Simulation summary

When NaSn3 (space group I4_132) is calculated with r2SCAN, the cell volume per atom is 27.2 Å³ per atom.
In experiments on AgCuSe (Pmmn), the volume is 17.57 Å³/atom (diffraction). We ran r²SCAN+rVV10 on AgCuSe (space group C2/m) and found that its cell volume per atom is 17.2 Å³ per atom.
When EuMg2Sb2 (P-3m1) is measured, the volume is 29.49 Å³/atom (diffraction). We ran PBE on EuMg2Sb2 (space group P-3m1) and found that its cell volume per atom is 29.7 Å³ per atom.
When RbNa2SbS4 (space group I-42m) is calculated with r²SCAN+rVV10, the cell volume per atom is 27.8 Å³ per atom.
As measured, CoO2 (Cm) has a volume of 10.12 Å³/atom (diffraction). When CoO2 (space group P-62c) is calculated with r²SCAN+U, the cell volume per atom is 15.3 Å³ per atom.
We ran r²SCAN+rVV10 on AgPbI3 (space group P2_1/m) and found that its cell volume per atom is 38.6 Å³ per atom.
We ran r2SCAN on Rb3Mn4CuP4 (space group Amm2) and found that its cell volume per atom is 22.1 Å³ per atom.
We ran r2SCAN on K2Ti2O5 (space group P4/nmm) and found that its cell volume per atom is 15.4 Å³ per atom.
As measured, Ag2Mo2O7 (P-1) has a volume of 13.37 Å³/atom (diffraction). When triclinic Ag2Mo2O7 is calculated with r²SCANh, the cell volume per atom is 13.3 Å³ per atom.
In experiments on Bi2ZnB2O7 (Pba2), the volume is 12.13 Å³/atom (293 K, diffraction). We ran r²SCAN+rVV10 on Bi2ZnB2O7 (space group P-421m) and found that its cell volume per atom is 11.4 Å³ per atom.
When Rb2Sc2SnSe5 (space group P2_1/m) is calculated with r²SCAN+rVV10, the cell volume per atom is 30.2 Å³ per atom.
We ran r2SCAN on MgMnIrSn (space group F-43m) and found that its cell volume per atom is 16.5 Å³ per atom.
We ran r2SCAN on AgErS2 (space group I4_1md) and found that its cell volume per atom is 21.5 Å³ per atom.
We ran r2SCAN on Y5Pd4 (space group C2/c) and found that its cell volume per atom is 24.4 Å³ per atom.
We ran r2SCAN on Yb3BiN (space group Pm-3m) and found that its cell volume per atom is 22.3 Å³ per atom.
When MgRuRhBi (space group F-43m) is calculated with r2SCAN, the cell volume per atom is 16.6 Å³ per atom.